Simulation summary

(110)-oriented Heusler AlMnNi2 surface, 6.1 Å film
functional: GGA-PBEsol
work function: 4.8 eV

C in Fmmm, sheet, 4 layers
functional: HSE
work function: 4.3 eV
experiment: C (graphene monolayer, P63/mmc): work function = 4.4 eV (monolayer, UPS)

S2V in P-3m1, sheet, 1 layer
functional: PBE+D3(BJ)
work function: 5.4 eV

(100)-oriented CuMgSe2 surface in Pmn21, 8.0 Å film
functional: GGA-PBEsol
work function: 5.8 eV